Simulation summary

BaSrHf2O6 in Imm2 was studied in PBEsol, where its ⟨ε_∞⟩ equals 4.586 and its n_∞ (orientational average) equals 2.142.
Within PET-OMat-S (machine-learned potential), Al₄In₂As₅P in Cm is found to have an isotropic aggregate V_P of 5.140 km/s, a S-wave velocity of the polycrystalline material of 2.910 km/s and a Debye temperature (elastic) of 330.2 K.
Within PBE+D3(BJ), Bi substituting for Sn in BaSnF4 in P4/nmm (1 in 4) (remark: doubtful) is found to have a total spin magnetic moment of the cell of 0.333 Bohr magnetons and a largest atomic spin magnetic moment of 0.072 Bohr magnetons.
the (112̄0) Pb₃SSeTe surface in P3m1 (film 4.4 angstroms in thickness) was studied in r2SCAN, where its EA equals 3.22 eV.
the (010) gamma-YPS surface in P2₁/c (film 16.2 angstroms in thickness) was studied in rev-vdW-DF2, where its EA equals 2.66 eV.
Within PBEsol, the (11-20) surface of ScZnAlO4 in R3m (4.9 Å film) is found to have a surface energy per unit area of 0.80 J/m².
Within HSE06, a 2D sheet of MgI₂ (magnesium diiodide) is found to have an EA of 2.55 eV.
Within PBEsol, Hf₃InN₄ in Pm3̄m is found to have a lattice parameter a of 4.559 Å.
The (100) surface of AlNO4 in P21 (11.6 Å film) was studied in LDA, where its ionisation energy equals 7.08 eV.
A gallium substitutional on germanium (site 7 of 10) in Ge₅Si in P3m1 (doped with 2.5% gallium) was studied in rev-vdW-DF2 (remark: doubtful), where its total spin magnetic moment of the cell equals 0.333 Bohr magnetons and its largest atomic spin magnetic moment equals 0.020 Bohr magnetons.
ZrGeHf₄O₁₂ in I222 was studied in PBE, where its ΔH_f equals -2.91 eV/atom.
A neutral vacant nitrogen site (site 1 of 6) in Y₃ScIn₄Al₄N₁₂ in P3m1 (24-atom supercell, referenced to the pure elements) was studied in PBEsol, where its defect formation energy equals 3.84 eV.
Within WC, the (100) LiCuO₂ surface in C2/m (film 12.5 angstroms in thickness) is found to have an EA of 5.83 eV.
A neutral vacant lead site in galena (lead monosulfide) in Fm3̄m (Pb-rich environment, 32 atoms per supercell) was studied in PBEsol (remark: doubtful: it includes the strain energy of another functional's geometry), where its defect formation energy equals 2.65 eV.
Within optB86b-vdW, ordered Ge₀.₅Si₀.₅O₂ in Cc is found to have a theoretical width of the largest electronic gap close to E_F of 3.941 eV and a theoretical HOMO-LUMO energy gap ΔE_HL of 3.941 eV.
Within AM05, a neutral vacant silicon site (site 2 of 2) in ordered Ge₀.₅Si₂.₅N₄ in I4̄ (28-atom supercell, referenced to the pure elements) (remark: doubtful: it includes the strain energy of another functional's geometry) is found to have a defect formation energy of 10.36 eV.
V substituting for Re (next to 3 As, 3 Re and 3 S) in Re4As6S3 in R3m (1 in 8) was studied in PBEsol, where its substitution energy equals -0.06 eV.
the (112̄0) SnSi₂Ge₃ surface in P3m1 (4.1-Å-thick slab passivated with hydrogen) was studied in PET-OMAD-S (machine-learned potential), where its surface energy γ relative to the bulk crystal and gas-phase H₂ equals 0.242 J/m².
Within PBE, a neutral In-on-Sc antisite (site 2 of 4) in Sc4In2AlN7 in R3m (42-atom cell) is found to have an average outward relaxation of the first-neighbor shell around the defect of 0.061 Å and a greatest distance moved by any host atom of 0.083 Å.
When undoped SnS1.25Se0.75 (alloy, P-3m1) is measured, the optical gap is 1.71 eV (300 K, piezoreflectance). Within PBEsol, neutral antisite sulfur on the selenium sublattice in ordered SnS₁.₂₅Se₀.₇₅ in R3m (calculated in a cell of 24 atoms) is found to have a theoretical width of the largest electronic gap close to E_F of 0.613 eV and a theoretical HOMO-LUMO energy gap ΔE_HL of 0.613 eV.
BiSb₃Sn₄O₁₄ in R3̄m was studied in PBE, where its ΔH_f equals -1.32 eV/atom.
As₂Si₃O₉ in P6₃/m was studied in PBE+D3(BJ), where its m_h* (harmonic average over directions) equals 3.140 m0.
Within EAM (force field), the (110) surface of Fe3Co2Al in P4/mmm (7.9 Å film) is found to have a surface energy per unit area of 1.63 J/m².
the (112̄0) GeSiC surface in P3m1 (film 8.3 angstroms in thickness) was studied in PET-OMat-S (machine-learned potential), where its surface energy per unit area equals 0.91 J/m².
Within MACE-MPA-0 (machine-learned potential), RbKSn2O3 in R-3m is found to have an atomic volume of 23.8 Å3/atom.
Within PBE+D3(BJ), a sheet of Ga8Se5S3 in Cm (2 layers) is found to have a theoretical E_gap of 1.68 eV.
Within PBEsol, the (110) alpha-lanthanum carbide surface (film 5.5 angstroms in thickness) is found to have a mean nearest-neighbour (NN) spacing of 1.738 Å, a vertical distance between the film's topmost and bottommost nuclei of 2.751 Å and a minimum interatomic distance of 1.299 Å.
Within PBEsol, a (110)-cut slab of Rh (elemental rhodium) (around 8 angstroms thick, outermost rhodium swapped out for nickel) is found to have a mean nearest-neighbour (NN) spacing of 2.479 Å, a separation of the outermost nuclei along the surface normal of 6.208 Å and a substituent–host NN distance in the slab of 2.446 Å.
Within PBE+D3(BJ), the (112̄0) GePbCSn surface in R3m (film 4.1 angstroms in thickness) is found to have a theoretical E_gap of 0.55 eV.
A neutral vacant tin site (site 1 of 2) in PdAuSn₈ in C2 (calculated in a cell of 30 atoms) was studied in r2SCAN, where its density of states N(E) averaged over approximately E_F ± 0.4 eV equals 0.412 states/eV per atom.
Within MS2, Te substituting for Sb in InAlSb2 in P-4m2 (1 in 16) (remark: doubtful: it includes the strain energy of another functional's geometry) is found to have a substitution energy of 0.21 eV.
Within MACE-MPA-0+D3(BJ) (machine-learned potential), a 2D sheet of CdCl2-type nickelous iodide in R3̄m (3L) (remark: not the ground state) is found to have a cleaving energy of 0.34 J/m².